Simulation summary

CrMoB2 (space group Amm2) by DFT (r2SCAN) => density of states within about 0.2 eV of the Fermi energy 0.529 states/eV per atom, average electron speed at the Fermi level 4.362 10⁵ m/s
BiSbSe3 (space group C2/m) by DFT (LDA) => bulk modulus B 44 GPa
Mg2Zr2Pt3 (space group R-3m) by OFR2 => density of states within about 0.2 eV of the Fermi energy 0.501 states/eV per atom
MgBe4SSe4 (space group R3m) by PBE0 => calculated electronic band gap 3.76 eV
BaSr3Cd4Bi4S2 (space group Amm2) by DFT (r2SCAN) => density 6.443 g/cc, mean nearest-neighbour (NN) spacing 2.886 Å, a-axis length 7.219 Å, lattice constant b 7.222 Å, c 17.30 Å, mean bond length between the Cd site and its 2 nearest neighbours 2.554 Å
MgHg2Zn3Te6 (space group Pmm2), at 4 GPa by HLE17 => calculated electronic band gap 1.32 eV
GaAl5P4N2 (space group Cm) by rSCAN => hole conductivity effective mass (directional harmonic mean) 0.631 m0
HfZr4C4As (space group I4/mmm) by DFT-PBEsol => density of states within about 0.2 eV of the Fermi energy 0.207 states/eV per atom
IrCuCdGa (space group I-4m2) by DFT (r2SCAN) => mean nearest-neighbour (NN) spacing 2.745 Å, a-axis length 3.971 Å, c 7.584 Å, mean bond length between the Cd site and its 12 nearest neighbours 2.766 Å
Cu3Ga2Sb (space group P4/mmm) by LAK (remark: doubtful: it includes the strain energy of another functional's geometry) => ΔE_f 0.20 eV/atom
AgCu3Zn4 (space group P4/mmm) by r2SCAN+D3(BJ) => ΔE_f -0.07 eV/atom
BaSrSnS4 (space group I4mm) by DFT-PBEsol => cell volume per atom 26.3 Å³/atom
Sc3AlO (space group Pm-3m) by hybrid DFT (HSE06) => density of states within about 0.2 eV of the Fermi energy 0.482 states/eV per atom
WTi2SiC4 (space group P3m1) by SCAN => density of states within about 0.2 eV of the Fermi energy 0.304 states/eV per atom
CuW8 (space group I4/mmm) by SG4 => cell volume per atom 15.4 Å³/atom
LuAgTeSe (space group P2/m) by SCAN+rVV10 => cell volume per atom 25.2 Å³/atom
Hf3C2Sb (space group P63/mmc), biaxial ε_∥ = +1.5%, (0001) plane by BEEF-vdW => cell volume per atom 16.1 Å³/atom
HfWO5 (space group C2/m), +0.5% uniaxial strain parallel to [001] by DFT (r2SCAN) => cell volume per atom 14.1 Å³/atom
HfTiNbGe (space group P4mm) by r2SCAN+SOC => ΔE_f -0.38 eV/atom
Ag4Zn2SnSiO8 (space group P1) by hybrid DFT (HSE06) => calculated electronic band gap 1.70 eV
TiPdGe (space group P-62m), +2.4% uniaxial strain along [0001] by hybrid DFT (HSE06) => density of states within about 0.2 eV of the Fermi energy 0.314 states/eV per atom, E_strained − E_unstrained 3.544 meV/atom, σ (uniaxial, tension positive) 2.898 GPa
PuTl3 (space group Pm-3m) by PBEsol+SOC => density of states within about 0.4 eV of the Fermi energy 1.499 states/eV per atom, maximum spin magnetic moment on a single atom 5.055 μB, largest single-atom μ_orb (magnitude) 2.527 μB
elemental tantalum (Ta) (space group Im-3m) by EAM (force field) => cell volume per atom 18.0 Å³/atom [lab value: volume 18.06 Å³/atom (diffraction)]
Rh7Sn3 (space group C2/m) by WC => density of states within about 0.2 eV of the Fermi energy 0.678 states/eV per atom
C3Cl3BrN2S3 (space group P21/m) by rVV10 (remark: without LO-TO splitting) => highest Γ-point phonon frequency 1366 cm⁻¹
VCo3B2 (space group P6/mmm) by PET-OMat-S (machine-learned potential) (remark: without LO-TO splitting) => highest Γ-point phonon frequency 747 cm⁻¹
PtNi6Cu (space group P4/mmm) by r2SCAN+rVV10 => ΔE_f -0.02 eV/atom
V4TiC5 (space group R-3m) by r2SCAN+D3(BJ) => cell volume per atom 9.0 Å³/atom
Ca3Y2MoO9 (space group P-3m1) by revTPSS (remark: doubtful: it includes the strain energy of another functional's geometry) => ΔE_f -2.75 eV/atom
Ga5AlN2As4 (space group Cm), +3% uniaxial strain along [001] by DFT-PBEsol => calculated electronic band gap 0.00 eV
CrFe3 (space group R-3m) by DFT-PBEsol => density of states within about 0.2 eV of the Fermi energy 1.059 states/eV per atom, average electron speed at the Fermi level 3.023 10⁵ m/s, spin polarisation near the Fermi level 25.55 %, maximum spin magnetic moment on a single atom 2.083 μB
HfZrTi2O8 (space group Cm), biaxial ε_∥ = -2.4%, (001) plane by DFT-PBEsol => electron effective mass 1.05 m0